Li2C6H4O8S2·2H2O (P-1): theory against experiment

### Volume
| source | value | notes |
|---|---|---|
| r2SCAN+rVV10 | 9.59 Å³/atom | calculated |
| measured | 10.08 Å³/atom | 295 K, diffraction |